Computed values

With PBE+D3(BJ), we obtain for GaAlNAs [R3m] (+0.5% strain applied along the [0001] axis) a computed energy gap of 0.0 eV. With LDA (VWN), we obtain for HfZr2NbO8 [P-4m2] (at 12 GPa) a computed energy gap of 0.0 eV. With LDA (VWN), we obtain for SnCuO2 [P4mm] (at 4 GPa) a computed energy gap of 0.0 eV. Calculations on SrZnSi2O6 [C2/c] with HSE06@PBE yield a computed energy gap of 6.2 eV. With GW (G₀W₀@PBE), we obtain for ordered Ge0.5Si0.5O2 [P-421m] a computed energy gap of 5.0 eV. With DFT-LDA, we obtain for ScGa2PO7 [Cm] a computed energy gap of 4.1 eV. Calculations on TiMoSi [F-43m] with WC yield a computed energy gap of 0.0 eV. Calculations on NbAsP [Cm] (-2.25% uniaxial strain along [010], other dimensions held) with PW91 yield a computed energy gap of 0.0 eV. With HSE06 hybrid DFT, we obtain for ordered MoSe0.25Te1.75 [Pm] a computed energy gap of 1.1 eV. With HSE06@PBE, we obtain for Zn4SSe2Te [Amm2] a computed energy gap of 1.7 eV. Calculations on VMo2CrN4 [P-3m1] with DFT-LDA yield a computed energy gap of 0.0 eV. With DFT (PBE), we obtain for IrPdNi2Si4 [Pm] ((010)-plane biaxial strain: -2%) a computed energy gap of 0.0 eV. Calculations on Mg2GaAl3O8 [Cm] (-0.75% uniaxial strain along [010]) with PBE0@PBE yield a computed energy gap of 5.9 eV. Calculations on spinel In2CdSe4 [Fd-3m] (on the lattice of Lu2CdSe4) with DFT (PBEsol) (remark: doubtful: the gap is so narrow that the bands may be crossed or inverted) yield a computed energy gap of 0.1 eV. Measurements on unstrained In2CdSe4 (α) find a band gap of 1.61 eV (83 K, indirect, unpolarized, photoconductivity). With HSE06+D3(BJ), we obtain for SnSSe [P3m1] (in the GeSSe lattice) a computed energy gap of 0.9 eV. Experiment gives SnSSe (alloy, P-3m1) a band gap of 1.59 eV (nanostructure, diffuse reflectance). With rSCAN, we obtain for silver bifluoride [R-3m] (at 12 GPa) a computed energy gap of 2.1 eV. Calculations on Ti2S2SeTe [P3m1] (on the lattice of Mo2S2SeTe) with DFT (PBE) yield a computed energy gap of 0.0 eV. Calculations on Ga5AlAs6 [Cm] ((001)-plane biaxial strain: +1.5%) with HSE06@PBE (remark: doubtful: a single step from semilocal orbitals may not be sound here) yield a computed energy gap of 0.7 eV. Calculations on ordered In0.125Ga0.875Se [P3m1] ((0001)-plane biaxial strain: -1.5%) with HSE06@PBE yield a computed energy gap of 1.7 eV. With HSE06@PBE, we obtain for lithium hydrosulfide [Pmc21] a computed energy gap of 4.6 eV. With HSE06@PBE, we obtain for YLuO3 [R-3c] a computed energy gap of 5.4 eV. With r2SCAN+D3(BJ), we obtain for MgSn5O6 [Cm] (at 5 GPa) a computed energy gap of 0.4 eV. Calculations on CaMgNF [I-4m2] with HSE06@PBE yield a computed energy gap of 2.0 eV. Calculations on KLaSn2O6 [P4/mmm] with DFT (PBE) yield a computed energy gap of 1.5 eV.